{"formula": "HfZr3S8", "sg": "P-42m", "case": "at 6 GPa", "xc": "DFT (PBE)", "unit-cell parameter a [Å]": 6.163, "lattice parameter c [Å]": 6.167, "D_calc [g/cm^3]": 5.023, "average distance from each atom to its closest neighbor [Å]": 2.513, "distance from sulfur to the closest atom in its first coordination shell [Å]": 2.436, "maximum first-shell S–neighbour separation r_max [Å]": 2.572}
{"formula": "ordered SrBr1.5I0.5", "sg": "P-6m2", "case": "under biaxial strain of +1.5% in the (10-10) plane", "xc": "PET-OMAD-S+D3(BJ) (machine-learned potential)", "ΔE vs. the undeformed cell [meV/atom]": 2.316, "average in-plane stress (tensile positive) [GPa]": 0.598}
{"formula": "InB4N3As2", "sg": "Cm", "xc": "r2SCAN+rVV10", "remark": "doubtful: it includes the strain energy of another functional's geometry", "enthalpy of formation [eV atom⁻¹]": -0.22}
{"formula": "cuprous nitride (Cu3N)", "sg": "P6_322", "observed": "Cu3N (Pm-3m): formation enthalpy = 17.8 kcal/mol (298 K)", "xc": "SevenNet-l3i5 (machine-learned potential)", "enthalpy of formation [eV atom⁻¹]": 0.42}
{"formula": "Ga6PAs5", "sg": "P3m1", "xc": "DFT (PBEsol)", "enthalpy of formation [eV atom⁻¹]": -0.32}
{"formula": "fcc elemental iron", "observed": "ordered moment = 0.7 μB (γ, for Fe, neutron diffraction)", "xc": "AM05", "remark": "not the ground state", "D(EF) [states/eV per atom]": 1.581, "average Fermi velocity [10⁵ m/s]": 3.852, "maximum site-projected spin moment [Bohr magnetons]": 0.000}
{"formula": "ordered Hg0.5Zn0.5Te", "sg": "P3m1", "xc": "MACE-MPA-0 (machine-learned potential)", "volume per atom [Å³ per atom]": 33.2}
{"formula": "boron monophosphide (BP)", "sg": "P-6m2", "observed": "BP (adamantine, F-43m): band gap = 2.0 eV (300 K)", "xc": "HSE06 hybrid DFT", "calculated electronic band gap [eV]": 1.06}
{"formula": "Sb2SeTe2", "case": "ultrathin sheet", "xc": "MACE-MPA-0 (machine-learned potential)", "remark": "without LO-TO splitting", "highest phonon wavenumber at q = 0 (without LO–TO splitting) [cm^-1]": 188}
{"formula": "niobium monophosphide (NbP)", "sg": "I4_1md", "observed": "C11 = 350 GPa (tetragonal non-centrosymmetric, single crystal, 77 K, ultrasound pulse-echo), C33 = 270 GPa (tetragonal non-centrosymmetric, single crystal, 77 K, ultrasound pulse-echo)", "xc": "r2SCAN meta-GGA", "Voigt–Reuss–Hill shear modulus [GPa]": 114.0, "aggregate Young's modulus Y (VRH) [GPa]": 286.2, "elastic constant C11 [GPa]": 343.3, "elastic constant C12 [GPa]": 152.4, "elastic constant C13 [GPa]": 125.8, "elastic constant C33 [GPa]": 277.8}
{"formula": "Gd6Pt13Ge4", "sg": "Im-3m", "xc": "PBE+U", "enthalpy of formation [eV atom⁻¹]": -0.93}
{"formula": "Hf2ZrTiO8", "sg": "I-4", "case": "+2.4% biaxial strain in the (100) plane, other dimensions held", "xc": "DFT (PBEsol)", "remark": "doubtful", "ΔE vs. the undeformed cell [meV/atom]": 16.16}
{"formula": "Hg2PBr", "sg": "R3m", "xc": "PET-MAD-S 1.6 (machine-learned potential)", "incompressibility [GPa]": 33}
{"formula": "ordered BaHf0.5Ti0.5O3", "sg": "P4/mmm", "xc": "PBEsol+U", "remark": "doubtful: it includes the strain energy of another functional's geometry", "relative energy vs. Pmm2 ordering [meV/atom]": -9.450}
{"formula": "titanium monosilicide (TiSi)", "sg": "Cmmm", "observed": "TiSi (Pnma): Young's modulus = 214.84 GPa", "xc": "DFT (PBE)", "density of states within about 0.2 eV of the Fermi energy [states/eV per atom]": 0.570, "Voigt–Reuss–Hill shear modulus [GPa]": 45.79, "aggregate Young's modulus Y (VRH) [GPa]": 122.9}
{"formula": "AlB5N6", "sg": "Amm2", "case": "at 1 GPa", "xc": "GFN1-xTB (tight binding)", "remark": "doubtful", "CBM effective mass [m_0]": 1.26}
{"formula": "Cu3SbP2Cl2", "sg": "Fmm2", "xc": "DFT (PBE)", "volume per atom [Å³ per atom]": 20.8}
{"formula": "Mo7Co", "sg": "Cmmm", "xc": "MACE-MPA-0 (machine-learned potential)", "enthalpy of formation [eV atom⁻¹]": 0.10}
{"formula": "NbIr3", "sg": "Pm-3m", "xc": "DFT (PBE)", "enthalpy of formation [eV atom⁻¹]": -0.63}
{"formula": "tungsten dinitride (WN2)", "sg": "P-6m2", "case": "uniaxial strain ε = +2% along [1-100]", "xc": "SevenNet-0 (machine-learned potential)", "ΔE vs. the undeformed cell [meV/atom]": 2.361, "σ (uniaxial, tension positive) [GPa]": 3.954}
{"formula": "arsenous iodide (AsI3)", "sg": "P6_3", "case": "same cell size and shape as PI3", "xc": "r2SCAN+D3(BJ)", "calculated minimum direct band gap [eV]": 2.243}
{"formula": "ordered Hf0.5Zr0.5SSe", "sg": "Cm", "case": "uniaxial strain ε = +1.5% along [001]", "xc": "PET-MAD-S 1.6+D3(BJ) (machine-learned potential)", "ΔE vs. the undeformed cell [meV/atom]": 1.917, "σ (uniaxial, tension positive) [GPa]": 1.733}
{"formula": "NaMgAs", "sg": "P4/nmm", "xc": "GW (G0W0@PBE)", "calculated electronic band gap [eV]": 1.69}
{"formula": "Ni3Ag2CuSn2", "sg": "Pmm2", "case": "under biaxial strain of +3% in the (001) plane", "xc": "DFT-LDA", "volume per atom [Å³ per atom]": 14.3}
{"formula": "InGaPAs", "sg": "P3m1", "case": "-3% uniaxial strain along [0001]", "xc": "HSE06@PBE", "calculated minimum direct band gap [eV]": 0.841}
{"formula": "Hf2ZrSnO8", "sg": "P1", "case": "uniaxial strain ε = +0.8% along [001]", "xc": "DFT (PBEsol)", "unit-cell parameter a [Å]": 5.087, "b [Å]": 5.119, "lattice parameter c [Å]": 5.407, "D_calc [g/cm^3]": 8.271, "average distance from each atom to its closest neighbor [Å]": 2.040, "distance from zirconium to the closest atom in its first coordination shell [Å]": 2.040}
{"formula": "SnBiGaTe4", "sg": "R3m", "xc": "DFT (PBEsol)", "remark": "doubtful: it includes the strain energy of another functional's geometry", "enthalpy of formation [eV atom⁻¹]": -0.27}
{"formula": "Ba2MnTaO6", "sg": "P4/mmm", "xc": "DFT (PBE)", "net magnetic moment μ [μB per atom]": 0.40}
{"formula": "NaCl-type calcium monoselenide", "observed": "band gap = 3.85 eV (NaCl structure, 2 K, indirect, X-Gamma)", "xc": "DFT (PBEsol)", "calculated electronic band gap [eV]": 1.97}
{"formula": "SrMnNiF7", "sg": "C2", "xc": "r2SCAN meta-GGA", "net magnetic moment μ [μB per atom]": 0.20}
{"formula": "iron monoaluminide (FeAl)", "sg": "Pm-3m", "case": "under biaxial strain of +2.4% in the (001) plane", "xc": "CHGNet 0.3.0 (machine-learned potential)", "minimum optical phonon frequency ω_min at the Γ point (imaginary modes negative) [cm^-1]": 230.9}
{"formula": "ordered W0.5Mo0.5S1.5Te0.5", "sg": "P3m1", "case": "+1.5% shear, axes [1-100] and [0001]", "xc": "GLLB-SC", "calculated minimum direct band gap [eV]": 1.457}